Calculated properties

Q: What does an optimally tuned hybrid (PBE-based, with a spin-orbit correction) give for hafnon (HfSiO4)?
A: The min. direct gap minus Eg (optimally tuned hybrid DFT) is 0.40 eV.

Q: What does r²SCAN give for Pr2Ni12Si7 (P-6) (remark: 4f moments left out)?
A: The magnetization M is 0.00 μB/atom.

Task: estimate the r2SCAN+rVV10 result for wolframite-type ScTaO4 (#13).
Answer: enthalpy of formation -3.53 eV per atom

Q: What does a fit to the RPA's screening (on r2SCAN's bands) give for ZnAlPSe (#31)?
A: The range-separation parameter is 1.22 Å⁻¹.

Task: estimate the r²SCAN result for Ba16Cu15GaO24 (#8).
Answer: density ρ 5.05 g/cm³, formation energy ΔEcp relative to the most competing phases 93 meV per atom and atomization energy per atom 4.73 eV per atom

Q: What does r2SCAN+rVV10 give for La10Sn3Sb3 (#189)?
A: The magnetization M is 0.39 μB/atom.

Q: What does r²SCAN give for YbMo6S8 (R-3)?
A: The bulk modulus is 76 GPa.

Q: What does the study of adsorption in BEEF-vdW (on RPBE's structures) give for a Ni2Si3(0001) slab (#194) (slab: large)?
A: The standard deviation of the sulfur adsorption energy over the BEEF-vdW ensemble is 0.13 eV.

Task: estimate the r²SCAN result for Ni3In7 (#229).
Answer: enthalpy of formation -0.18 eV per atom
In experiments on it, the formation enthalpy is -176.9 kJ/mol (298.15 K, experimental value quoted from Schmid).

Task: estimate the r2SCANh result for Mg8Zn7SnSi16As32 (#82).
Answer: density ρ 4.14 g/cm³ and formation energy ΔEcp relative to the most competing phases 42 meV per atom

Task: estimate the r2SCAN+rVV10 result for Pt4Sn5 (#194).
Answer: elastic shear modulus 43 GPa and elastic modulus (E) 118 GPa

Q: What does QSGW give for Cd3ZnTe4 (I-42m)?
A: The QSGW direct band gap is 2.23 eV.

Task: estimate the r2SCAN+U result for Sr7ZnW16O48 (#8).
Answer: enthalpy of formation -2.40 eV per atom

Q: What does LDA against the same structure relaxed again give for rock-salt ScS (Fm-3m) (compare: structure)?
A: The LDA energy above the lower-energy polymorph in the trial report is 19 meV per atom.

Task: estimate the r²SCAN result for Ba8Sr2Au3WO16 (#115) (remark: the magnetic order is undecided).
Answer: site magnetic moment (max.) 0.42 μB, magnetic polarization J 0.02 T and min(E_non-FM) − EFM -3 meV per magnetic atom

Q: What does r²SCAN give for a gamma-Bi2Sn2O7(110) slab (remark: may be polar)?
A: The surface formation energy is 1.19 J m⁻².